DFT results

According to HSE06, zero-dimensional perovskite tetracesium lead hexabromide (space group R-3c) has a computed widest band gap in the vicinity of the Fermi level of 4.772 eV and a computed HOMO-LUMO energy gap ΔEHL of 4.772 eV. Measurements on Cs4PbBr6 (R-3c) find an optical gap of 3.9 eV (Pb2+ A-band transition energy).
At the PET-OMat-S (machine-learned potential) level, ordered In0.2Ga0.8P (space group R3m) shows a softest optical mode frequency at q = 0 (negative if unstable) of 47.15 1/cm.
According to r²SCAN, the (100) surface of SrPdP (space group I41md) (10.5 Å film) has a mean NN distance of 2.611 Å, a slab thickness between the outermost nuclei of 8.720 Å and a smallest interatomic separation of 2.324 Å.
At the r2SCAN+rVV10 level, Sn_{Al} in Ru2CoCu4Al (space group R3m) (on 1 of 4 sublattice sites) shows a substitutional energy of 1.09 eV.
At the TM level, neutral V_{Ge} (site 3 of 3) in Sn2Ge3SSe4 (space group Cm) (relative to the pure elements, supercell of 30 atoms) (remark: doubtful: it includes the strain energy of another functional's geometry) shows a ΔEf of 0.14 eV.
According to WC, InGaAl8As4Sb6 (space group Pm) (remark: doubtful: it includes the strain energy of another functional's geometry) has a mixing energy relative to InAl4As2Sb3 and GaAl4As2Sb3 in the R3m structure of 0.489 meV/atom.
According to mTASK, Mg_{Ge} in Y5Ge3 (space group P6_3/mcm) (on 1 of 12 sublattice sites) has an electronic density of states near the Fermi level (within about 0.4 eV) of 0.456 states/eV per atom.
According to HSE06, As substituting for N in La2PtN2 (space group I4/mmm) (1 in 10) has a substitutional energy of 1.48 eV.
According to r2SCAN+D3(BJ), Ta_{Hf} (site 2 of 3) in Hf3S4Te2 (space group P3m1) (on 1 of 12 sublattice sites) has a substitutional energy of 2.61 eV.
At the r²SCAN level, NaBa3P (space group P6_3/mmc) shows an electronic density of states near the Fermi level (within about 0.4 eV) of 0.941 states/eV per atom.
At the mBEEF level, neutral Ga_{As} in Ga3AlP2As2 (space group Cmm2) (32 atoms per supercell) (remark: doubtful: the moment doesn't fit the electron count, so bands are partly filled on this k-mesh) shows a net magnetic moment of the simulation cell (spin only) of 1.245 Bohr magnetons and a largest local magnetic moment (spin contribution) of 0.215 Bohr magnetons.
At the r²SCAN level, As_{S} in CsIrS2 (space group P6_3/mmc) (on 1 of 16 sublattice sites) (remark: doubtful: the moment doesn't fit the electron count, so bands are partly filled on this k-mesh) shows a net magnetic moment of the simulation cell (spin only) of 0.778 Bohr magnetons and a largest local magnetic moment (spin contribution) of 0.135 Bohr magnetons.